First-principles data

potassium hexafluorobromate (KBrF₆) (R-3m, No. 166); r²SCAN; c33: 48.20 GPa; c44: 7.63 GPa; isotropic Poisson ratio (VRH): 0.305; vL (polycrystal): 3.375 km/s; speed of sound (shear waves, polycrystal): 1.787 km/s; ΘD (elastic): 241.8 K
Hg₃BeTe₄ (I-42m, No. 121); r²SCAN; c33: 58.70 GPa; c44: 24.78 GPa; isotropic Poisson ratio (VRH): 0.319; vL (polycrystal): 3.055 km/s; speed of sound (shear waves, polycrystal): 1.574 km/s; ΘD (elastic): 165.9 K
HfZn3Ga3 (R-3m); PBEsol; c33: 155.0 GPa; c44: 36.49 GPa; isotropic Poisson ratio (VRH): 0.259; vL (polycrystal): 4.435 km/s; speed of sound (shear waves, polycrystal): 2.528 km/s; ΘD (elastic): 322.7 K
Ta2PdSb3 (P-4m2); BLYP; c33: 188.6 GPa; c44: 38.76 GPa; isotropic Poisson ratio (VRH): 0.322; vL (polycrystal): 4.015 km/s; speed of sound (shear waves, polycrystal): 2.056 km/s; ΘD (elastic): 244.4 K
alpha-silver gallium oxide (R-3m, No. 166); PBEsol; c33: 438.8 GPa; c44: 16.51 GPa; isotropic Poisson ratio (VRH): 0.357
carbon dioxide (CO₂) (P4₂/mnm, No. 136), under 1.5 GPa; r2SCAN+D3(BJ); c33: 28.80 GPa; c44: 13.44 GPa; isotropic Poisson ratio (VRH): 0.327 [experiment: CO2 (Pa-3) at ambient pressure: Poisson's ratio 0.26 (80 K)]
Co₃Ti₂Si (P6₃/mmc, No. 194); r²SCAN; c33: 403.4 GPa; c44: 60.94 GPa; isotropic Poisson ratio (VRH): 0.298; vL (polycrystal): 7.219 km/s; speed of sound (shear waves, polycrystal): 3.875 km/s; ΘD (elastic): 561.9 K
Ga₂Mn₂Se₅ (P-3m1, No. 164); r2SCAN+rVV10 (remark: not the ground state); c33: 57.29 GPa; c44: 14.25 GPa; highest spin magnetic moment among all atomic sites: 4.523 μB; orbital moment m_orb of the most strongly magnetic element: 0.008 μB; isotropic Poisson ratio (VRH): 0.277
Mg₃Ir₄Si (I4/mmm, No. 139); r²SCAN; c33: 292.0 GPa; c44: 106.1 GPa; isotropic Poisson ratio (VRH): 0.265; vL (polycrystal): 5.073 km/s; speed of sound (shear waves, polycrystal): 2.869 km/s; ΘD (elastic): 394.2 K
Ga₄Ta₂Sc (I4/mmm, No. 139), constrained to the ScV₂Ga₄ lattice; r²SCAN; c33: 391.1 GPa; c44: 109.6 GPa; isotropic Poisson ratio (VRH): 0.276; vL (polycrystal): 5.858 km/s; speed of sound (shear waves, polycrystal): 3.260 km/s; ΘD (elastic): 435.3 K
FeZrSi (P4/nmm, No. 129); PBEsol; c33: 259.3 GPa; c44: 75.62 GPa; isotropic Poisson ratio (VRH): 0.271; vL (polycrystal): 6.503 km/s; speed of sound (shear waves, polycrystal): 3.646 km/s; ΘD (elastic): 490.6 K
Al₄NiCo₅Nb₂ (I4/mmm, No. 139); r²SCAN; c33: 334.2 GPa; c44: 137.6 GPa; isotropic Poisson ratio (VRH): 0.264; vL (polycrystal): 6.962 km/s; speed of sound (shear waves, polycrystal): 3.945 km/s; ΘD (elastic): 567.5 K
CdMgS₂ (P-4m2, No. 115); r²SCAN; c33: 71.71 GPa; c44: 28.26 GPa; isotropic Poisson ratio (VRH): 0.357; vL (polycrystal): 4.950 km/s; speed of sound (shear waves, polycrystal): 2.333 km/s; ΘD (elastic): 271.0 K
In₆Sr₂Ge (P-3m1, No. 164); r²SCAN; c33: 63.50 GPa; c44: 19.04 GPa; isotropic Poisson ratio (VRH): 0.315; vL (polycrystal): 3.256 km/s; speed of sound (shear waves, polycrystal): 1.693 km/s; ΘD (elastic): 186.5 K
OsKCsO₄ (I-4, No. 82); PBEsol; c33: 19.90 GPa; c44: 2.41 GPa; isotropic Poisson ratio (VRH): 0.386; vL (polycrystal): 2.292 km/s; speed of sound (shear waves, polycrystal): 0.987 km/s; ΘD (elastic): 113.3 K
ZrSiSe₄ (I4₁/amd, No. 141); HSE06; c33: 203.1 GPa; c44: 37.85 GPa; isotropic Poisson ratio (VRH): 0.291; vL (polycrystal): 4.947 km/s; speed of sound (shear waves, polycrystal): 2.684 km/s; ΘD (elastic): 306.0 K
delafossite ScAgO2 (R-3m); PBEsol; c33: 356.3 GPa; c44: 12.30 GPa; isotropic Poisson ratio (VRH): 0.369
LaOH (R-3m, No. 166); GAM; c33: 121.5 GPa; c44: 36.83 GPa; isotropic Poisson ratio (VRH): 0.278; vL (polycrystal): 5.023 km/s; speed of sound (shear waves, polycrystal): 2.787 km/s; ΘD (elastic): 365.6 K
Bi₃Ca₇O₂ (I4/mmm, No. 139); PBEsol; c33: 40.55 GPa; c44: 27.04 GPa; isotropic Poisson ratio (VRH): 0.274; vL (polycrystal): 3.764 km/s; speed of sound (shear waves, polycrystal): 2.099 km/s; ΘD (elastic): 239.4 K
PtGe₄ (P3₁21, No. 152); r²SCAN; c33: 185.8 GPa; c44: 63.35 GPa; isotropic Poisson ratio (VRH): 0.258; vL (polycrystal): 4.518 km/s; speed of sound (shear waves, polycrystal): 2.579 km/s; ΘD (elastic): 325.5 K
delafossite YCuO2 (R-3m); PBEsol; c33: 287.5 GPa; c44: 14.06 GPa; isotropic Poisson ratio (VRH): 0.373
PdBa₂S (R-3m, No. 166); r²SCAN; c33: 61.09 GPa; c44: 24.41 GPa; isotropic Poisson ratio (VRH): 0.275; vL (polycrystal): 3.524 km/s; speed of sound (shear waves, polycrystal): 1.962 km/s; ΘD (elastic): 201.2 K
Ga₂Rh₃Ca (P6/mmm, No. 191); HSE06; c33: 247.2 GPa; c44: 75.91 GPa; isotropic Poisson ratio (VRH): 0.298; vL (polycrystal): 5.299 km/s; speed of sound (shear waves, polycrystal): 2.842 km/s; ΘD (elastic): 366.6 K
CrV₃C₄ (P4/mmm, No. 123); r²SCAN; c33: 655.4 GPa; c44: 194.0 GPa; isotropic Poisson ratio (VRH): 0.230; vL (polycrystal): 10.10 km/s; speed of sound (shear waves, polycrystal): 5.980 km/s; ΘD (elastic): 956.9 K